TaC (tantalum carbide), (001) surface slab, approximately 13 Å thick by DFT (PBEsol) => vacuum work function 3.76 eV
tetragonal LaAlO<sub>3</sub> (LAO) (I4/mcm), germanium-for-aluminum substitution (GeAl), 1 of 8 replaced by DFT (PBE) => length of lattice vector a 5.375 angstrom, cell parameter along the c axis 7.766 angstrom, average of the 6 shortest interatomic distances from the doping site 1.912 angstrom, atomic volume change ΔΩ/Ω<sub>0</sub> 0.761 %
monoclinic MnZnBr<sub>4</sub> (P2/m), 2D form, layer count 2 by DFT-LDA => largest local magnetic moment (spin contribution) 4.256 μB
orthorhombic CsRbTl<sub>2</sub>BrCl<sub>5</sub> (Imm2) by DFT (PBEsol) => formation energy per atom -1.31 eV per atom
tetragonal SnPbSeTe(100) surface (P4/nmm), d<sub>slab</sub> = 8.8 Å by LAK => computed lowest direct band-gap energy E<sub>dir</sub> 0.922 eV
trigonal WPN (P3m1) by DFT (PBE) => volume 12.4 Å³ per atom
cubic ordered Mg<sub>0.75</sub>Cd<sub>0.25</sub>S (Pm-3m), neutral sulfur vacancy (VS) (next to 6 Mg), 32-atom supercell, elemental reference states by PET-OMat-S+D3(BJ) (machine-learned potential) => defect formation energy 4.97 eV
monoclinic WMoS<sub>2</sub>Se<sub>2</sub> (Pm) by LDA (VWN) => computed band gap 0.82 eV [lab value: WMoS2Se2 (alloy, P63/mmc): optical gap = 1.74 eV (nanostructure, UV-Vis absorbance)]
M'-yttrium tantalate (P2/c) by SevenNet-l3i5 (machine-learned potential) => formation energy per atom -3.25 eV per atom [lab value: formation enthalpy = -2067 kJ/mol (M' monoclinic, powder, 298 K, oxide melt solution calorimetry with literature oxide enthalpies)]
hexagonal TiMoN<sub>2</sub> (P-6m2), neutral molybdenum-on-titanium antisite (MoTi), cell size N<sub>atoms</sub> = 36 by DFT (PBE) => mean radial displacement of the defect's first coordination shell (positive outward) -0.004 angstrom, largest displacement of a host atom 0.025 angstrom
L12 Fe<sub>3</sub>Pt(111) surface, d<sub>slab</sub> = 4.2 Å by DFT (PBEsol) (remark: doubtful) => near-E<sub>F</sub> spin polarization -63.61 %
InAlAsSb (Pmm2), neutral In-on-Sb antisite, 32-atom cell, from the pure elements by DFT (PBE) (remark: doubtful) => defect formation energy 1.51 eV